First-principles data

GaInSeTe in R3m, under biaxial strain of -1.2% in the (0001) plane
functional: RPBE+D3
volume: 30 Å³/atom

AlInGa2Zn2O8 in Pm, -1% uniaxial strain along [100]
functional: PET-OMat-S (machine-learned potential)
volume: 11 Å³/atom

Zr$_{2}$TiHfO$_{8}$ in I-42m, under biaxial strain of +2.25% in the (001) plane
functional: r²SCAN
volume: 11 Å³/atom

GaGe$_{2}$SbSe$_{5}$ in P3m1
functional: rev-vdW-DF2
volume: 24 Å³/atom

Hf3TiO8 in C222, -1% biaxial strain in the (001) plane
functional: MACE-MPA-0+D3(BJ) (machine-learned potential)
volume: 13 Å³/atom

NaK$_{5}$Te$_{3}$ in P-62m
functional: PBE
volume: 45 Å³/atom

TaVO5 in Cmcm, at 4 GPa
functional: PET-OMAD-S (machine-learned potential)
volume: 15 Å³/atom
experimental value: TaVO5 (Pnma) at ambient pressure: volume = 16.19 Å³/atom (diffraction)

MoTaS$_{4}$ in P-6m2
functional: PBE+D3(BJ)
volume: 18 Å³/atom

MoTiCN in P3m1
functional: MACE-MPA-0 (machine-learned potential)
volume: 10 Å³/atom

Hg$_{4}$CdSe$_{5}$ in Imm2
functional: Stillinger-Weber (force field)
volume: 28 Å³/atom

Ti$_{2}$SnPb$_{3}$O$_{9}$ in Pm
functional: PBEsol
volume: 13 Å³/atom

ordered In0.5Ga0.25Al0.25P in P-4m2
functional: SCAN
volume: 23 Å³/atom

PdSr$_{2}$O$_{3}$ in Immm, under biaxial strain of -1.5% in the (100) plane
functional: PBE
volume: 15 Å³/atom
experimental value: unstrained PdSr2O3 (Immm): volume = 15.05 Å³/atom (diffraction)

Hf$_{3}$Zr$_{3}$N$_{8}$ in R-3m
functional: PBEsol
volume: 13 Å³/atom

HgPb$_{2}$Se$_{3}$ in P-3m1
functional: AM05
volume: 27 Å³/atom

NbInSr$_{2}$O$_{6}$ in Fm-3m
functional: PBEsol
volume: 14 Å³/atom
experimental value: NbInSr2O6 (P21/c): volume = 13.35 Å³/atom (diffraction)

FeB-type TiB
functional: PBE
volume: 11 Å³/atom
experimental value: volume = 10.67 Å³/atom (diffraction)

NbHf$_{2}$CN$_{2}$ in I4mm
functional: PBEsol
volume: 11 Å³/atom

Ge5C3 in P-43m
functional: PET-OMat-S (machine-learned potential)
volume: 15 Å³/atom

ZnHgMgTe$_{3}$ in P3m1
functional: PET-OMAD-S (machine-learned potential)
volume: 32 Å³/atom

AlMo$_{4}$Mg in C2/m, under biaxial strain of -2.4% in the (001) plane
functional: PET-OMat-S (machine-learned potential)
volume: 16 Å³/atom

ZrCoBi in F-43m, -0.5% uniaxial strain along [001]
functional: MACE-MPA-0 (machine-learned potential)
volume: 20 Å³/atom

Mn$_{2}$SSe in P-6m2, external pressure of 15 GPa
functional: PET-OMat-S (machine-learned potential)
volume: 13 Å³/atom

double perovskite MoFeBa$_{2}$O$_{6}$
functional: PBE
volume: 13 Å³/atom
experimental value: volume = 13.13 Å³/atom (diffraction)